Simulation summary

CaLaPt10Sb2 (R-3)
functional: r2SCAN
average volume per atom: 18.6 Å3/atom

Ti$_9$ZnAl$_2$ (P4/mmm)
functional: r2SCAN
average volume per atom: 16.4 Å3/atom

Y$_2$ScGaN (P4/mmm)
functional: r2SCAN
average volume per atom: 19.8 Å3/atom

Bi$_2$ScRhO$_6$ (P2$_1$/c)
functional: r2SCAN
average volume per atom: 12.6 Å3/atom

RbNaAlF6 (P312)
functional: r2SCAN
average volume per atom: 17.2 Å3/atom

YMgAuGa (F-43m)
functional: r2SCAN
average volume per atom: 20.3 Å3/atom

ZrPt$_6$Sn (P4/mmm)
functional: r2SCAN
average volume per atom: 16.3 Å3/atom

Pt$_2$Cu$_3$Zn$_8$ (C2/m)
functional: r2SCAN
average volume per atom: 14.8 Å3/atom

CsRbHgCl$_4$ (P2$_1$/m)
functional: r2SCAN+rVV10
average volume per atom: 32.5 Å3/atom

Ta$_4$Nb$_2$Sn$_3$C$_3$ (C2/c)
functional: r2SCAN
average volume per atom: 15.8 Å3/atom

Ba$_3$AgF$_7$ (Cmcm)
functional: r2SCAN
average volume per atom: 17.7 Å3/atom

CdPu$_2$O$_8$ (C2/m)
functional: r2SCAN
average volume per atom: 14.9 Å3/atom

GeTaF$_7$ (P2$_1$/m)
functional: r2SCAN+rVV10
average volume per atom: 12.9 Å3/atom

Sc$_2$AlB$_6$ (Pbam)
functional: r2SCAN
average volume per atom: 9.5 Å3/atom

C$_{10}$H$_{13}$Br$_2$N (Fdd2)
functional: r2SCAN+rVV10
average volume per atom: 10.4 Å3/atom

Tl$_2$GeIBrCl$_2$ (I4mm)
functional: r2SCAN+rVV10
average volume per atom: 32.0 Å3/atom

PuNbO4 (C2/c)
functional: r2SCAN
average volume per atom: 13.1 Å3/atom

CsRb$_3$Br$_4$ (Cmmm)
functional: r2SCAN+rVV10
average volume per atom: 41.9 Å3/atom

C10H13N3O3 (P-1)
functional: r2SCAN+rVV10
average volume per atom: 8.5 Å3/atom

Rb$_2$NaCmBr$_6$ (Fm$\bar{3}$m)
functional: r2SCAN+rVV10
average volume per atom: 35.6 Å3/atom

LuRhIn (Pnma)
functional: r2SCAN
average volume per atom: 20.3 Å3/atom
lab value: volume = 20.16 Å³/atom (diffraction)

Ca3PtSn5 (P-62m)
functional: r2SCAN
average volume per atom: 26.1 Å3/atom

Ba$_5$Bi$_2$OS (P4/mmm)
functional: r2SCAN+rVV10
average volume per atom: 36.9 Å3/atom

HfNbB4 (Immm)
functional: r2SCAN
average volume per atom: 9.5 Å3/atom

Mn4Sb3 (C2/m)
functional: r2SCAN
average volume per atom: 20.8 Å3/atom

Sr$_2$AuO$_2$Cl (R$\bar{3}$m)
functional: r2SCAN
average volume per atom: 22.2 Å3/atom

C$_{15}$H$_{13}$NO$_7$S (P$\bar{1}$)
functional: r2SCAN+rVV10
average volume per atom: 9.7 Å3/atom

orthorhombic AgBr₅MnNa₂ (Cmc2₁)
functional: r2SCAN+U+rVV10
average volume per atom: 26.3 Å3/atom

VO2F (P31)
functional: r2SCAN
average volume per atom: 12.2 Å3/atom

BeBr$_2$·H$_2$O (Cmc2$_1$)
functional: r2SCAN+rVV10
average volume per atom: 17.0 Å3/atom

Ba$_3$Ca$_2$Au$_4$ (C2/m)
functional: r2SCAN
average volume per atom: 32.9 Å3/atom

CoHf$_3$S$_6$ (R$\bar{3}$)
functional: r2SCAN
average volume per atom: 19.4 Å3/atom